Computed values

NaBiHf2O6 (P4/mmm) | HSE06 | theoretical smallest direct gap 4.055 eV
L12 Pd$_{3}$Sn, at the lattice parameters of Pd$_{3}$Ga | PBEsol | average v$_{F}$ 2.716 10⁵ m/s
NiO$_{6}$Si$_{2}$Sr (#15) | rigid-ion Morse (force field) | bulk modulus K 112 GPa
CoFe (Cmmm), -2% biaxial strain in the (001) plane | PBE | DOS within ~0.2 eV of E$_{F}$ 0.873 states/eV per atom | spin polarisation near the Fermi level -61.96 % | maximum atom-resolved spin moment 2.579 μ_B | E(ε) − E(0) 11.53 meV atom⁻¹ | average of the two in-plane principal stresses (tension taken as positive) -8.335 GPa [expt.: unstrained CoFe (Pm-3m): ordered moment = 2.9 μB (for Fe, ordered alloy, neutron diffraction and magnetometer)]
strontium hydride chloride (#194) | PBEsol | effective mass of electrons 0.61 m_0
Cl$_{6}$CsSn$_{2}$Tl (#123) | PBEsol | density ρ 3.980 g/cc | mean distance to the closest neighbouring atom 2.947 Å | lattice parameter along the a axis 5.472 Å | lattice parameter c 10.97 Å | Tl-site bond length averaged over the 12 nearest neighbours 3.802 Å
ordered CuGa$_{0.5}$Al$_{0.5}$O$_{2}$ (#164) | PBE (remark: doubtful) | orientationally averaged effective hole mass (harmonic average) 7.439 m_0
Li$_{3}$Ni$_{3}$O$_{8}$Te (#166) | PBEsol | net magnetic moment μ 0.33 μB/atom
HfMn$_{2}$ (#194), biaxially strained by +1% in the (11-20) plane | PET-MAD-S 1.6 (machine-learned potential) | average volume per atom 13.9 A^3/atom [expt.: unstrained HfMn2 (P63/mmc): volume = 14.79 Å³/atom (diffraction)]
Co2P (Pnma), +2.4% biaxial strain in the (100) plane | LDA | average volume per atom 10.1 A^3/atom [expt.: unstrained Co2P (Pnma): volume = 10.92 Å³/atom (diffraction)]
CdMn$_{3}$Se$_{4}$ (#164), P = 1.5 GPa | PET-OMat-S (machine-learned potential) | average volume per atom 19.9 A^3/atom
zinc phosphide (#224) | PBE | E$_{f}$ 0.00 eV/atom [expt.: Zn3P2 (P42/nmc): formation enthalpy = -160 kJ/mol (298 K, thermochemical tables)]
As$_{4}$CZr$_{4}$ (#139), biaxially strained by +1.5% in the (001) plane | PBEsol | lattice strain Δd/d$_{0}$ of the (001) planes -1.954 %
ScB3N4 (P-6m2) | rVV10 | DOS within ~0.2 eV of E$_{F}$ 0.265 states/eV per atom
Ag$_{3}$Au$_{2}$Cu$_{3}$ (#99) | EAM (force field) (remark: without LO-TO splitting) | ω$_{max}$(Γ) 201 cm-1
CaGaN (#129), biaxially strained by -1.6% in the (001) plane | PET-OMAD-S (machine-learned potential) | E(ε) − E(0) 4.569 meV atom⁻¹ | average of the two in-plane principal stresses (tension taken as positive) -3.022 GPa
Zn2SeTe (P3m1) | HSE06@PBE | theoretical energy band gap 1.20 eV [expt.: ZnSe0.5Te0.5 (alloy, F-43m): band gap = 2.3 eV]
HfC (Fm-3m), on the lattice of NbC | SCAN (remark: without LO-TO splitting) | ω$_{max}$(Γ) 507 cm-1
Cd$_{2}$PtZn (#123) | PBEsol | E$_{f}$ -0.12 eV/atom
CoCuTi$_{2}$ (#123), under uniaxial strain of -1% in the [100] direction | PBEsol | DOS within ~0.2 eV of E$_{F}$ 1.139 states/eV per atom | average v$_{F}$ 2.796 10⁵ m/s | E(ε) − E(0) 0.614 meV atom⁻¹ | uniaxial stress (+ tensile, − compressive) -1.242 GPa
Fe3Cu5 (Pmm2) | PW91 | net magnetic moment μ 0.99 μB/atom
O$_{6}$PbSrZr$_{2}$ (#25), under uniaxial strain of +0.5% in the [010] direction | PBEsol | lattice parameter along the a axis 4.110 Å | unit-cell edge length b 8.301 Å | lattice parameter c 4.206 Å | density ρ 6.633 g/cc | mean distance to the closest neighbouring atom 2.148 Å | shortest O–neighbor distance in the first coordination shell 1.993 Å
ordered GeTe$_{0.5}$Se$_{0.5}$ (#26) | rev-vdW-DF2 | E$_{f}$ -0.14 eV/atom
boron nitride, atomically thin sheet | PBEsol | average in-plane Young's modulus of the sheet 276.8 N/m